SrCa3Au2Sb2 [P-4m2]
functional: PBEsol
shear modulus (VRH average): 27.47 GPa
modulus of elasticity (Hill average): 69.31 GPa
max. Γ phonon freq. (computed cell): 209.8 cm⁻¹
mixing enthalpy with respect to Fm-3m Sr2AuSb and Fm-3m Ca2AuSb: 8.144 meV/atom
ν_VRH: 0.262
v_L (polycrystal): 3.574 km s⁻¹

TiCu2Sn [P4/mmm]
functional: r²SCAN
average volume per atom: 15.3 Å3/atom

Pd4Al3 [Immm]
functional: HSE06
remark: without LO-TO splitting
highest phonon wavenumber at q = 0 (without LO–TO splitting): 337 cm⁻¹

Nb4Pt [Fmmm]
functional: MS1
average volume per atom: 17.1 Å3/atom

W2VSi2 [P4/mbm]
functional: r2SCAN+SOC
E_f: -0.13 eV per atom

Ba2SrSO6 [Fm-3m], pressure: 1.5 GPa
functional: LDA
average volume per atom: 13.0 Å3/atom

Co8N [Fm-3m], +3% shear strain between [001] and [110]
functional: PBEsol+DMFT
calculated band gap: 0.00 eV

FeSi [Pm-3m], +2% biaxial strain in the (110) plane
functional: r²SCAN
calculated density: 6.715 g/cm^3
average nearest-neighbor distance: 2.353 Å
shortest Fe nearest-neighbour distance: 2.353 Å
longest Fe bond length in the first coordination shell: 2.408 Å
strain along the (110) plane normal: -1.571 %
experiment: unstrained FeSi (P213): density = 6.1 g/cm³

WOCl4 (tungsten tetrachloride oxide) [I4], under biaxial strain of -1% in the (001) plane
functional: r2SCAN+rVV10
strain energy E_s: 0.408 meV/atom
mean in-plane stress σ_∥ (positive = tensile): -0.285 GPa

NaBaLaBr6 [P3]
functional: r2SCAN+D3(BJ)
calculated minimum direct energy gap: 3.627 eV

TaCu [Cmcm]
functional: BEEF-vdW
E_f: 0.14 eV per atom

ScNiC2 [P4/nmm]
functional: OFR2
average volume per atom: 10.1 Å3/atom

Sn5Ge4Pb3 [Cm]
functional: HSE06
density of states within about 0.4 eV of the Fermi energy: 0.101 states/eV per atom

SrRhGeSi2 [I4mm]
functional: r²SCAN
room-temperature resistivity: 36.9 uOhm cm

AuGeAs2 [C2/m], +3% biaxial strain in the (100) plane
functional: HSE06
calculated band gap: 0.00 eV

CdBe3Se3Te [R3m]
functional: HSE06
calculated minimum direct energy gap: 2.535 eV

AgAuNi10 [C2/m]
functional: r²SCAN
remark: doubtful
shear modulus (VRH average): 77.34 GPa
modulus of elasticity (Hill average): 203.5 GPa
max. Γ phonon freq. (computed cell): 278.3 cm⁻¹
mixing enthalpy with respect to Cmmm AuNi5 and Cmmm AgNi5: -5.259 meV/atom
ν_VRH: 0.316
v_L (polycrystal): 5.221 km s⁻¹

Ba2LaNbO6 [C2/m], +2% uniaxial deformation along [010], cell otherwise fixed
functional: r2SCAN+D3(BJ)
wavenumber of the lowest-lying optical phonon at the Brillouin zone centre (negative if imaginary): 49.75 cm⁻¹
⟨ε_∞⟩: 4.480
n_∞ (orientational average): 2.116

Mg3PBr3 [Pm], on the lattice of Mg3PCl3
functional: vdW-DF2
calculated band gap: 1.82 eV

NaBiS2 (sodium bismuth disulfide) [R3m]
functional: r²SCAN
E_f: -0.84 eV per atom

PtPdTe3Se [Cm]
functional: HSE06+D3(BJ)
calculated band gap: 0.00 eV

Sr2ZnTe2F2 [P-4m2], under biaxial strain of +1.2% in the (100) plane
functional: TM
remark: doubtful: the cell may not be fully relaxed
strain energy E_s: 4.146 meV/atom

rhombohedral Sb2Te3 [R-3m], +1.6% uniaxial strain along [1-100], other dimensions held
functional: rVV10
remark: without LO-TO splitting
highest phonon wavenumber at q = 0 (without LO–TO splitting): 152 cm⁻¹
experiment: unstrained Sb2Te3 (rhombohedral, R-3m): highest zone-centre phonon = 165 cm⁻¹ (Raman spectroscopy)

CuAl2Se3I [Cm]
functional: SevenNet-0 (machine-learned potential)
remark: without LO-TO splitting
highest phonon wavenumber at q = 0 (without LO–TO splitting): 361 cm⁻¹